First-principles data

Calculations on Hg₃Zn₃Se₄Te₂ (Cm) with optB88-vdW yield a cell volume per atom of 29.3 Å^3/atom.
With hybrid DFT (HSE06), we obtain for BaInPdCd (R3m) a cell volume per atom of 29.1 Å^3/atom.
With hybrid DFT (HSE06), we obtain for Ta₂Pb₂CGe₃ (Pmm2) a cell volume per atom of 24.6 Å^3/atom.
With DFT-PBEsol, we obtain for Mo₂Ru₂CN (Pm) a cell volume per atom of 11.3 Å^3/atom.
Calculations on Ba₂AgSb (R3m) with WC yield a cell volume per atom of 41.3 Å^3/atom.
Calculations on Mo₂ZrS₃Te₃ (P3m1) with rVV10 yield a cell volume per atom of 23.7 Å^3/atom.
Calculations on CaY₄ (I4/m) with r²SCAN+SOC yield a cell volume per atom of 34.7 Å^3/atom.
Calculations on Cs4Au2SbP (Amm2) with DFT-PBEsol yield a cell volume per atom of 37.0 Å^3/atom.
With r²SCAN+rVV10, we obtain for Pb2Nb2O7 (Cmc21) a cell volume per atom of 14.0 Å^3/atom.
With vdW-DF-C09, we obtain for RhPt₃ (Pmmm) a cell volume per atom of 14.7 Å^3/atom.
Calculations on barium trisulfide (BaS₃) (Aea2) ([010] axis strained uniaxially by +2.4%) with OFR2 yield a cell volume per atom of 27.3 Å^3/atom. Experiment gives unstrained BaS3 (P21212) a volume of 24.16 Å³/atom (diffraction).
Calculations on SnHg₃ZnTe₅ (R3m) with DFT-PBEsol yield a cell volume per atom of 34.9 Å^3/atom.
Calculations on AlB2-type yttrium diboride with DFT-PBEsol yield a cell volume per atom of 11.8 Å^3/atom. When it is measured, the volume is 11.98 Å³/atom (diffraction).
Calculations on Ta2W2Nb (C2/m) with r²SCAN+SOC yield a cell volume per atom of 17.0 Å^3/atom.
With DFT-PBEsol, we obtain for Mg2Cd4S3Se3 (P3m1) (-1% biaxial strain in the (0001) plane) a cell volume per atom of 25.4 Å^3/atom.
Calculations on PbBi₂TiO₆ (R3) with MS-PBEl yield a cell volume per atom of 15.6 Å^3/atom.